PBE+D3 run on rhombohedral SnCdO3 (space group R32, No. 155) finished: calculated lowest direct band-gap energy E_dir = 0.389 eV; vs experimental value: SnCdO3 (Pnma): band gap 3.0 eV (powder)
HSE06@PBE run on WSeTe, sheet, +2.4% biaxial strain in its plane (remark: doubtful) finished: conduction band minimum below the vacuum level = 4.02 eV
SevenNet-l3i5 (machine-learned potential) run on In3Ga2As2Sb3 (space group Cm), +1.5% uniaxial strain along [100], other dimensions held finished: elastic strain energy = 1.471 meV per atom, stress along the uniaxial loading direction (positive for tension) = 1.002 GPa
GGA-PBE run on VSnS2Se2, sheet, +0.75% uniaxial strain in its plane, at right angles to a shortest lattice vector finished: density of electronic states g(E) within roughly 0.2 eV on either side of the Fermi level = 0.506 states/eV per atom, spin polarization near the Fermi level = 60.52 %, largest atomic spin magnetic moment = 0.916 Bohr magnetons, elastic strain energy = 0.333 meV per atom, uniaxial membrane stress (negative in compression) = 0.471 N/m
r²SCAN run on trigonal Sn4HfS8Se2 (space group P3m1, No. 156) (remark: doubtful: it includes the strain energy of another functional's geometry) finished: formation enthalpy = -0.73 eV/atom
GGA-PBE run on monoclinic Zn2Ge2AsP3 (space group C2, No. 5), under an applied pressure of 3 GPa finished: mh* (harmonic average over directions) = 0.180 m₀
GGA-PBEsol run on antifluorite Mg2Ge finished: formation enthalpy = -0.28 eV/atom; vs experimental value: formation enthalpy -115 kJ/mol, or -0.398 eV/atom
rSCAN run on Ba2SnTiO6 (space group P4/mmm) finished: calculated energy gap = 2.13 eV
PBEsol0 run on orthorhombic PVO4 (space group Cmcm, No. 63) (remark: not the ground state) finished: largest atomic spin magnetic moment = 1.535 Bohr magnetons; vs experimental value: ordered moment 0.8 μB (for V, at 2 K, by neutron diffraction, on a powder)
GGA-PBE run on tetragonal Mn3Fe13 (space group P4/mmm, No. 123) finished: density of electronic states g(E) within roughly 0.4 eV on either side of the Fermi level = 1.080 states/eV per atom, spin polarization near the Fermi level = 42.98 %, largest atomic spin magnetic moment = 2.285 Bohr magnetons
GGA-PBEsol run on ScInN2 (space group Pm), +3% uniaxial strain along [100] finished: maximum first-shell N–neighbour separation r_max = 2.385 Å, average transverse strain = -0.663 %
vdW-DF-cx run on tetragonal Ru2LaKS6 (space group P4/mmm, No. 123) (remark: doubtful) finished: net spin moment = 0.23 μ_B/atom
r²SCAN run on Cu3AsS4 (space group Pmn21), +0.8% biaxial strain in the (001) plane finished: calculated energy gap = 0.17 eV; vs experimental value: unstrained Cu3AsS4 (Pmn21): band gap 1.24 eV
rigid-ion Morse (force field) run on monoclinic GeSi2O6 (space group C2, No. 5), -1.2% [001] uniaxial strain finished: elastic strain energy = 0.488 meV per atom, stress along the uniaxial loading direction (positive for tension) = -0.942 GPa
rev-vdW-DF2 run on trigonal Ge2SbGaTe5 (space group P3m1, No. 156), -0.75% biaxial strain parallel to (0001) finished: density of electronic states g(E) within roughly 0.2 eV on either side of the Fermi level = 0.317 states/eV per atom, elastic strain energy = 0.753 meV per atom, mean in-plane stress σ∥ (positive = tensile) = -0.548 GPa
LDA run on tetragonal TiHfPb2O6 (space group P4/mmm, No. 123) (remark: doubtful) finished: me* = 0.73 m₀
GGA-PBEsol run on tetragonal Pd2CaAs2 (space group I4/mmm, No. 139), -1.5% biaxial strain parallel to (001) finished: frequency of the lowest Γ-point optical mode (negative values denote imaginary frequencies) = 61.40 1/cm
r²SCAN run on orthorhombic SnPbSTe (space group Pmm2, No. 25), -3% biaxial strain parallel to (001) finished: maximum first-shell Pb–neighbour separation r_max = 3.259 Å, out-of-plane strain ε⊥ for the (001) orientation = 2.853 %
GGA-PBEsol run on rhombohedral Cd2SSe (space group R3m, No. 160), (0001) plane strained biaxially by +1.5%, remaining dimensions unchanged finished: frequency of the lowest Γ-point optical mode (negative values denote imaginary frequencies) = 40.18 1/cm
GGA-PBEsol run on tetragonal Y2LuO4Cl (space group P4/mmm, No. 123) finished: calculated energy gap = 1.18 eV
PET-OMAD-S (machine-learned potential) run on HgSiCSe, two-dimensional crystal, biaxial in-plane strain ε = +3% finished: elastic strain energy = 18.78 meV per atom, average in-plane stress (tensile positive) = 2.938 N/m
LDA run on orthorhombic MoSnO5 (space group Amm2, No. 38), under an applied pressure of 5 GPa finished: atomic volume = 13.2 Å3/atom
r²SCAN+rVV10 run on tetragonal Al3Co (space group P4/mmm, No. 123), +0.8% biaxial strain parallel to (001) finished: density of electronic states g(E) within roughly 0.2 eV on either side of the Fermi level = 0.414 states/eV per atom, avg. Fermi velocity vF = 6.049 10⁵ m/s, elastic strain energy = 1.274 meV per atom, mean in-plane stress σ∥ (positive = tensile) = 1.899 GPa
GFN1-xTB (tight binding) run on In2Ga2AlAs5 (space group Cm), +1% uniaxial strain along [001] finished: stress along the uniaxial loading direction (positive for tension) = 0.452 GPa